Compound & Symmetry & Theory & Result & experimental value \\
\hline
Cr3SCl7 & P3m1 & r2SCAN+U+rVV10 & mean electron effective mass 1.80 m_e & - \\
C12H12CuN8 & P-1 & HSE06 hybrid DFT & computed band gap 2.70 eV & - \\
K2Os3VO12 & Cm & r2SCAN meta-GGA & states at Fermi level with spin-orbit coupling 0.27 per eV per atom; cohesive energy with spin-orbit coupling 5.11 eV/atom & - \\
CaPtZn4 & F-43m & r2SCAN meta-GGA & energy above hull 37 meV/atom; cohesive energy 2.74 eV/atom; density 8.85 g/cm³; formation energy with spin-orbit coupling -0.453 eV/atom & - \\
Li2LaTcN4 & Pmn21 & r2SCAN meta-GGA & computed least direct gap 2.29 eV & - \\
Ca2Ni3CuSi2 & P3m1 & r2SCAN meta-GGA & bulk modulus 86 GPa & - \\
TbFe6Sn6 & Cmcm & r2SCAN meta-GGA & volume 17.5 Å³/atom & volume = 17.22 Å³/atom (diffraction) \\
AgCo(SeO3)2 & Pna21 & r2SCAN+U & hole mass (along c) 2.5 m_e; hole mass (along a) 4.3 m_e; hole mass (along b) 7.5 m_e & - \\
Cs2Hg3Br8 & C2/m & r2SCAN+rVV10 & computed least direct gap with spin-orbit coupling 2.85 eV & - \\
antiperovskite Sr3PbO & Pm-3m & r2SCAN+rVV10 & field gradient Vzz (Sr) -6.82 ×10²¹ V/m²; field gradient's asymmetry (Sr) 0.00; quadrupole coupling size (Sr) 50.3 MHz; highest NQR line (Sr) 8.38 MHz; field gradient Vzz (Pb) 0.00 ×10²¹ V/m²; field gradient Vzz (O) 0.00 ×10²¹ V/m² & - \\
Ba4CeRh3O12 & C2/m & r2SCAN meta-GGA & electrons per atom (filled shells, Ba 5p) 5.9; band centre from the Fermi level (filled shells, Ba 5p) -11.76 eV; electrons per atom (filled shells, Ce 5d) 1.7; band centre from the Fermi level (filled shells, Ce 5d) -3.63 eV; electrons per atom (filled shells, Ce 4f) 1.0; band centre from the Fermi level (filled shells, Ce 4f) -2.14 eV & - \\
Cu4Au3Ge & P4/mmm & r2SCAN meta-GGA & resistivity times mean free path along worst axis 11.5 ×10⁻¹⁶ Ω m² & - \\